Computed values

formula & symmetry & system & method & remark & result & experiment \\
\hline
(100)-oriented Ga5AgCa6 surface & Cmmm, no. 65 & d_slab = 7.7 Å & BEEF-vdW & doubtful: it includes the strain energy of another functional's geometry & surface energy per unit area 0.71 J m⁻² & - \\
V4AgGaC2 & P-6m2 & (11-20) surface, 5.8 Å film & r²SCAN & - & surface energy per unit area 2.67 J m⁻² & - \\
scandium niobate (ScNbO4) & Pnc2, no. 30 & hafnium substituting for niobium, sublattice concentration 1/4 & PBEsol & - & calculated maximum gap around the Fermi energy 3.380 eV; calculated E_gap (HOMO-LUMO) 0.000 eV & ScNbO4 (P2/c): optical gap = 4.8 eV (from a fit with excitons, not a Tauc plot, at room temperature, by diffuse reflectance, on a powder) \\
(110)-oriented Mo2W3Nb surface & P4/mmm, no. 123 & d_slab = 8.9 Å & r²SCAN & - & work function φ 4.67 eV & - \\
BaInBi & P3m1 & - & r²SCAN & - & cell volume per atom 38.0 Å³/atom & - \\
scheelite-type calcium tungstate & - & manganese substituting for tungsten, with 12.5% manganese & PBEsol & - & total magnetization of the cell 1 μ_B; largest on-site spin moment 0.727 μ_B & - \\
Tl3WO3F3 & R3 & - & r²SCAN & - & cell volume per atom 18.4 Å³/atom & - \\
SrSiAs2 & - & film, in (110) orientation,, roughly 10 angstroms thick, using the ordered phase's crystallographic axes & HLE16 & - & VBM depth below vacuum 5.17 eV & - \\
Sc4PAsBi2 & Imma, no. 74 & - & PBEsol & - & formation energy per atom -1.03 eV/atom & - \\
TiHf2S4Se2 & C2/m, no. 12 & - & r2SCAN+D3(BJ) & - & formation energy per atom -1.68 eV/atom & - \\
SrPbCu4O6 & C2/m & - & LDA & - & formation energy per atom -1.27 eV/atom & - \\
Rh3Ti2 & - & film, in (001) orientation,, roughly 8 Å in thickness, outermost Rh sites occupied by Co & r²SCAN & doubtful & total magnetic moment per atom 0.23 μB/atom & - \\
TaBa2O4 & I4/mmm, no. 139 & - & PBEsol & - & near-Fermi-level density of states (DOS, window half-width ≈ 0.2 eV) 0.296 states/eV per atom; shear modulus (VRH average) 58.19 GPa; isotropic Young's modulus in the Voigt–Reuss–Hill (VRH) scheme 151.7 GPa; elastic stiffness coefficient c11 259.9 GPa; elastic stiffness coefficient c12 63.83 GPa; elastic stiffness coefficient c13 74.85 GPa & - \\
VMo3SeTe7 & P3m1, no. 156 & bromine substituting for tellurium (site 6 of 7), sublattice concentration 1/21 & HSE06 & doubtful: the moment doesn't fit the electron count, so bands are partly filled on this k-mesh & calculated E_gap (HOMO-LUMO) 0.000 eV; total magnetization of the cell 2.5 μ_B; largest on-site spin moment 1.272 μ_B & - \\
SrV2P4O14 & P-1 & N substituting for O (site 5 of 7), 1 in 28 & r²SCAN & - & total magnetization of the cell 7 μ_B; largest on-site spin moment 1.643 μ_B & - \\
SiSTe & P21/c, no. 14 & - & MS0 & doubtful: it includes the strain energy of another functional's geometry & formation energy per atom -0.33 eV/atom & - \\
Ti2HfTe4Se2 & C2/c, no. 15 & - & HSE06+D3(BJ) & doubtful: it includes the strain energy of another functional's geometry & energy relative to the composition-weighted average of HfTi2Se6 and HfTi2Te6 in their P-31c forms 11.34 meV per atom & - \\
(001)-oriented Cu4Ni4Rh surface & I4/mmm, no. 139 & d_slab = 7.0 Å & WC & - & near-Fermi-level density of states (DOS, window half-width ≈ 0.2 eV) 1.326 states/eV per atom; largest on-site spin moment 0.425 μ_B & - \\
(010)-oriented MnOF2 surface & P21/c, no. 14 & d_slab = 7.4 Å & HSE06 & doubtful: it includes the strain energy of another functional's geometry & surface energy per unit area 0.33 J m⁻² & - \\
(010)-oriented Sc6Sb5Se surface & C2/m, no. 12 & d_slab = 12.2 Å & r2SCAN+D3(BJ)-ATM & - & near-Fermi-level density of states (DOS, window half-width ≈ 0.2 eV) 0.389 states/eV per atom & - \\
Ca2Ni3CuGa4 & P-4m2 & neutral Cu-on-Ga antisite (site 3 of 3), 30-atom cell & vdW-DF3-opt1 & - & near-Fermi-level density of states (DOS, window half-width ≈ 0.4 eV) 0.528 states/eV per atom & - \\
PdBa2Ge & R3m, no. 160 & - & vdW-DF3-opt1 & doubtful: it includes the strain energy of another functional's geometry & formation energy per atom -0.62 eV/atom & - \\
Bi2CaO4 & R-3m, no. 166 & 2D form, 1 layer thick & rev-vdW-DF2 & - & calculated smallest valence-to-conduction band gap at the same k-point 3.202 eV & - \\
SnRaF6 & R-3, no. 148 & neutral vacant fluorine site, 24 atoms/cell & HSE06 & - & calculated maximum gap around the Fermi energy 3.844 eV; calculated E_gap (HOMO-LUMO) 1.927 eV; total magnetization of the cell 1 μ_B & - \\
(010)-oriented PdRuO4 surface & Cmmm, no. 65 & d_slab = 9.5 Å & r²SCAN & - & mean nearest-neighbour distance 1.948 Å; vertical distance between the film's topmost and bottommost nuclei 8.794 Å; shortest interatomic distance d_min 1.895 Å & - \\
USbAsO6 & Cm, no. 8 & 2D form, 1 layer thick & r2SCAN+D3(BJ) & doubtful & VBM depth below vacuum 6.56 eV & - \\
Ga4NAs3 & Pm & - & PBEsol0 & doubtful & calculated maximum gap around the Fermi energy 0.460 eV; calculated E_gap (HOMO-LUMO) 0.460 eV & - \\
(110)-oriented ordered AgCl0.5Br0.5 surface & I-42d, no. 122 & d_slab = 6.4 Å & HSEsol & doubtful: it includes the strain energy of another functional's geometry & surface energy per unit area 0.13 J m⁻² & - \\
Mo2Zr3HfSi4 & Amm2, no. 38 & - & r²SCAN & - & cell volume per atom 17.0 Å³/atom & - \\
Al6CuRu3 & Amm2, no. 38 & neutral aluminum-on-ruthenium antisite (next to 9 Al, 4 Cu and 1 Ru), pure-element reservoirs, 30-atom supercell & MACE-MPA-0 (machine-learned potential) & - & E_f 1.79 eV & - \\
(010)-oriented ordered Zr0.4Ti0.6C surface & Immm, no. 71 & d_slab = 8.9 Å & HSE06 & - & work function φ 4.17 eV & - \\
Al6As5Sb & P-4m2 & Ge substituting for As (site 3 of 3), 1 in 20 & PBEsol & - & ΔE_sub 1.74 eV & - \\